hybrid DFT (HSE06) run on cubic CdF2 finished: computed minimum direct energy gap = 5.75 eV, ρ_calc = 6.28 g/cm³; vs experiment: smallest direct gap 8.7 eV, density 6.33 g/cm³ (298 K)
DFT (PBE) run on PbAs2S12 in P1 finished: ρ_calc = 2.47 g/cm³, ΔE vs. competing phases = 37 meV/atom, E_coh = 3.12 eV/atom
DD-r2SCANH with spin-orbit coupling run on KAuTe2 in P4/mbm finished: smallest vertical gap relative to the band gap Eg, both from DD-r2SCANH = 0.31 eV
DFT (r2SCAN) run on Cu2ZnSnS4 in I-42m finished: net spin moment = 0.00 Bohr magnetons per atom
hybrid DFT (HSE06) run on Gd2CF2 in P-3m1 finished: computed minimum direct energy gap = 1.89 eV, ρ_calc = 7.78 g/cm³
DFT (r2SCAN) run on TlCuBr4 in P4/m finished: ρ_calc = 4.84 g/cm³, ΔE vs. competing phases = 152 meV/atom, E_coh = 2.33 eV/atom
DFT (r2SCAN) run on Co6PdPt in Pmma finished: volume = 11.9 A^3/atom
DFT (r2SCAN) run on Cs3Cu4O8 in P-1 finished: volume = 18.8 A^3/atom